Calculated properties

cubic Fe3Ge (No. 225) was studied in DFT-r2SCAN, where its average DOS within approximately ±0.4 eV of the Fermi level equals 0.785 states/eV per atom, its spin polarization near EF equals -51.36 % and its max. atomic spin moment ms equals 2.659 μB. Measurements on Fe3Ge (Pm-3m) find an ordered moment of 2.2 μB (for Fe, by magnetisation measurements).

Within HISS, a (100) film of Co3PtPd2 (about 11 Å thick (on the ordered crystal's own axes), with Ni for the outermost Pd) is found to have a work function φ of 3.94 eV.

Within DFT-r2SCAN, the (110) surface of Sc3Ru2Ni (P4/mmm) (9.0 Å film) is found to have a work function φ of 4.02 eV.

Within DFT (LDA), orthorhombic Pt3Ni(110) surface (No. 47) (6.6-Å-thick slab) (remark: doubtful: it includes the strain energy of another functional's geometry) is found to have an E_surf of 2.40 J m-2.

hexagonal SrZnGa (No. 194) was studied in DFT-r2SCAN, where its average DOS within approximately ±0.4 eV of the Fermi level equals 0.637 states/eV per atom.

Within DFT-r2SCAN, orthorhombic InAlP2 (No. 25) is found to have a calculated width of the largest electronic gap close to EF of 1.802 eV and a calculated HOMO-LUMO energy gap ΔEHL of 1.802 eV. As measured, In0.5Al0.5P (zincblende random alloy, F-43m) has a smallest direct gap of 2.6 eV (film, low-temperature optical absorption).

A (110) slab of zirconia (about 7 Å thick, with hafnium in place of the outermost zirconium) was studied in HSE06@PBE, where its ionization energy equals 7.25 eV.

A (010) slab of W5Ag (slab thickness ca. 14 Å, Miller indices {100} in the underlying cubic lattice, Ta substitution at the outermost W positions) was studied in DFT-r2SCAN, where its average DOS within approximately ±0.2 eV of the Fermi level equals 1.083 states/eV per atom.

Within PET-OMAD-S (machine-learned potential), a neutral Ge vacancy (next to 4 Nb, 1 Sc and 4 Y) in YScNb2Ge2 (P4mm) (24-atom cell, from the pure elements) is found to have a defect formation energy of 3.64 eV.

Within PET-MAD-S 1.6 (machine-learned potential), trigonal KIrS2 (No. 164) is found to have a c44 of 27.45 GPa, a Hill-averaged Poisson ratio of 0.285, an aggregate compressional wave velocity VP of 4.359 km s⁻¹, an aggregate shear-wave velocity VS of 2.388 km s⁻¹ and a Debye temperature ΘD from the average sound velocity of 290.6 K.

rhombohedral NiCu4Al2 (No. 160) was studied in DFT-r2SCAN, where its average DOS within approximately ±0.4 eV of the Fermi level equals 0.399 states/eV per atom.

orthorhombic BaCaSn (No. 62) was studied in HISS, where its calculated band gap equals 0.71 eV.

Within DFT-HSE06, an In_Al center in cubic HfFePtAl (No. 216) (1 in every 8 substituted) (remark: doubtful) is found to have a substitution energy of -1.19 eV.

Within r2SCAN+D3(BJ), W3Se4STe (P1) is found to have a cell volume per atom of 21.0 Å³ per atom.

Within DFT-PBEsol, a Mn_Zr^× center in cubic ZrNbMn4 (No. 216) (24-atom supercell) is found to have an average DOS within approximately ±0.4 eV of the Fermi level of 1.372 states/eV per atom, a spin polarization near EF of 9.37 %, a net spin magnetisation per cell of 13.23 μB and a max. atomic spin moment ms of 3.083 μB.

Within DFT-PBEsol, rhombohedral CoPtNi3(11-20) surface (No. 160) (3.9-Å-thick slab) is found to have a work function φ of 4.83 eV.

orthorhombic Rb2CoO3 (No. 64) was studied in CHGNet 0.3.0 (machine-learned potential) (remark: not the ground state), where its cell volume per atom equals 20.1 Å³ per atom.

A neutral Ga vacancy in BaGa2Si2 (Cmcm) (30-atom cell, from the pure elements) was studied in DFT-r2SCAN, where its defect formation energy equals 1.98 eV.

Within N12, a neutral Ga-on-Al antisite in Sc2Ga5Al (Pbam) (32-atom cell) is found to have an average DOS within approximately ±0.4 eV of the Fermi level of 0.380 states/eV per atom.

Within DFT-r2SCAN, orthorhombic Ga2PSb (No. 31) is found to have a cell volume per atom of 24.2 Å³ per atom.

orthorhombic Pd5Pt7Al4 (No. 38) was studied in DFT-PBEsol, where its calculated density equals 14.40 g/cm3, its avg. NN distance rNN equals 2.603 angstrom, its a equals 7.914 angstrom, its lattice constant b equals 7.638 angstrom, its c equals 7.650 angstrom and its average bond length from Pt to its 12 closest atoms equals 2.752 angstrom.

A V_O^× center in cubic BaLaAl2O6 (No. 225) (40-atom host supercell, chemical potentials taken from the elemental phases) was studied in MACE-MPA-0 (machine-learned potential), where its defect formation energy equals 0.19 eV.

Within r2SCAN+rVV10, rhombohedral Rh3Sn4(11-20) surface (No. 166) (10.2-Å-thick slab) is found to have an average DOS within approximately ±0.2 eV of the Fermi level of 0.541 states/eV per atom.

A Bi_S center in monoclinic LiSbS (No. 11) (1 in every 8 substituted) was studied in DFT-r2SCAN, where its substitution energy equals 3.15 eV.